- La3Se4 (No. 220): vdW-DF3-opt2 a-axis lattice constant 9.020 Å; vs expt.: a = 9.048 Å (diffraction)
- Co2FeSi (Fm-3m): HSE06 hybrid DFT a-axis lattice constant 5.615 Å; vs expt.: a = 5.647 Å (L2_1 full-Heusler)
- 2-MnP4 (P-1): B3LYP a-axis lattice constant 5.161 Å, cell length b 5.892 Å, c-axis lattice parameter 5.929 Å, angle between the b and c axes 107.25 deg, β 115.98 deg, interaxial angle gamma 93.55 deg; vs expt.: a = 5.861, b = 5.104, c = 5.836 Å (diffraction, on the paper's own axes)
- LuN (No. 225): LAK a-axis lattice constant 4.787 Å; vs expt.: a = 4.766 Å (rock-salt)
- D023 HfAl3 (I4/mmm): r2SCAN-L a-axis lattice constant 3.971 Å, c-axis lattice parameter 17.040 Å; vs expt.: a = 3.988, c = 17.157 Å (diffraction)
- Bi3(TeO6)(BO3) (No. 173): rVV10 a-axis lattice constant 8.945 Å, c-axis lattice parameter 5.831 Å; vs expt.: a = 8.751, c = 5.898 Å (293 K, diffraction)
- CsGdCdSe3 (No. 63): RPBE a-axis lattice constant 4.417 Å, cell length b 16.900 Å, c-axis lattice parameter 11.498 Å; vs expt.: a = 4.278, b = 15.832, c = 11.155 Å (153 K, diffraction, on the paper's own axes)
- ZnSb2O6 (P42/mnm): revPBE a-axis lattice constant 4.792 Å, c-axis lattice parameter 9.451 Å; vs expt.: a = 4.67, c = 9.26 Å (trirutile)
- tetragonal V5Si3: revPBE a-axis lattice constant 9.438 Å, c-axis lattice parameter 4.753 Å; vs expt.: a = 9.43 Å (W5Si3 type)
- BaHgS2 (No. 26): revPBE+D3 a-axis lattice constant 4.188 Å, cell length b 14.342 Å, c-axis lattice parameter 7.309 Å; vs expt.: a = 4.217, b = 14.409, c = 7.335 Å (296 K, diffraction, on the paper's own axes)
- YNiC2 (Amm2): optB86b-vdW a-axis lattice constant 3.572 Å, cell length b 4.500 Å, c-axis lattice parameter 5.991 Å; vs expt.: a = 3.572, b = 4.507, c = 6.032 Å (single crystal, 320 K, single-crystal X-ray diffraction, on the paper's own axes)
- Ag2GeS3 (Cmc21): OFR2 a-axis lattice constant 11.680 Å, cell length b 6.980 Å, c-axis lattice parameter 6.442 Å; vs expt.: a = 11.791, b = 7.079, c = 6.344 Å (diffraction, on the paper's own axes)
- NdVO4 (No. 141): r2SCANh a-axis lattice constant 7.344 Å, c-axis lattice parameter 6.425 Å; vs expt.: a = 7.331, c = 6.436 Å (zircon, powder XRD Rietveld)
- Heusler Fe2MnSi: r2SCAN+rVV10 a-axis lattice constant 5.555 Å; vs expt.: a = 5.663 Å (L21, 298 K)
- hexagonal Laves phase ScOs2: vdW-DF2 a-axis lattice constant 5.328 Å, c-axis lattice parameter 8.708 Å; vs expt.: a = 5.179, c = 8.484 Å (hexagonal Laves C14, MgZn2-type, 300 K, powder XRD)
- OsSe2 (Pa-3): optB86b-vdW a-axis lattice constant 5.993 Å; vs expt.: a = 5.933 Å (pyrite)
- α-quartz GeO2: vdW-DF-cx a-axis lattice constant 4.951 Å, c-axis lattice parameter 5.694 Å; vs expt.: a = 4.972, c = 5.684 Å (trigonal, C8 type)
- beta-CdTeO3 (No. 62): DFT (PBE) a-axis lattice constant 7.659 Å, cell length b 14.668 Å, c-axis lattice parameter 11.275 Å; vs expt.: a = 7.458, b = 14.522, c = 11.046 Å (293 K, diffraction, on the paper's own axes)
- D023 ZrAl3: optB86b-vdW a-axis lattice constant 4.004 Å, c-axis lattice parameter 17.274 Å; vs expt.: a = 3.999, c = 17.283 Å
- body-centered tetragonal NbO2 (No. 88): r2SCAN meta-GGA a-axis lattice constant 13.728 Å, c-axis lattice parameter 5.990 Å; vs expt.: a = 13.66, c = 5.964 Å (diffraction)
- zhangpeishanite (BaClF): BEEF-vdW a-axis lattice constant 4.469 Å, c-axis lattice parameter 7.422 Å; vs expt.: a = 4.416, c = 7.248 Å (diffraction)
- Bi7O5F11 (C2): B3LYP (remark: it relaxed far from the starting structure) a-axis lattice constant 13.688 Å, cell length b 5.701 Å, c-axis lattice parameter 9.316 Å, β 96.25 deg; vs expt.: a = 13.524, b = 5.529, c = 9.189 Å (293 K, powder X-ray diffraction, on the paper's own axes)
- scheelite HfGeO4: r2SCAN meta-GGA a-axis lattice constant 4.854 Å, c-axis lattice parameter 10.520 Å; vs expt.: a = 4.849 Å (scheelite, X-ray diffraction)
- KEuGeS4 (No. 4): DFT (PBEsol) a-axis lattice constant 6.590 Å, cell length b 6.507 Å, c-axis lattice parameter 8.667 Å, β 107.68 deg
- chalcopyrite AgGaTe2: optB86b-vdW a-axis lattice constant 6.361 Å, c-axis lattice parameter 12.167 Å; vs expt.: a = 6.301, c = 11.96 Å (chalcopyrite, 298 K)
- BaLa2In2S7 (No. 55): DFT (PBE) a-axis lattice constant 11.720 Å, cell length b 12.535 Å, c-axis lattice parameter 4.095 Å
- hexagonal La2O2S: DFT (PBEsol) a-axis lattice constant 4.016 Å, c-axis lattice parameter 6.870 Å; vs expt.: a = 4.052 Å (powder XRD)
- FeB-type LaSi (Pnma): vdW-DF2 a-axis lattice constant 8.654 Å, cell length b 4.110 Å, c-axis lattice parameter 6.208 Å; vs expt.: a = 8.392, b = 3.999, c = 6.062 Å (X-ray diffraction, on the paper's own axes)
- Na2Zn3(SeO3)4 (No. 15): DFT (PBEsol) a-axis lattice constant 12.265 Å, cell length b 6.651 Å, c-axis lattice parameter 14.702 Å, β 90.15 deg
- skutterudite RhSb3: vdW-DF2 a-axis lattice constant 9.710 Å; vs expt.: a = 9.232 Å (CoAs3 type)
- Sr2CaWO6 (P21/c): DFT-LDA a-axis lattice constant 5.660 Å, cell length b 5.800 Å, c-axis lattice parameter 9.854 Å, β 125.17 deg; vs expt.: a = 5.77, b = 5.854 Å (powder X-ray diffraction, on the paper's own axes)
- KI (Fm-3m): BEEF-vdW a-axis lattice constant 7.243 Å; vs expt.: a = 7.066 Å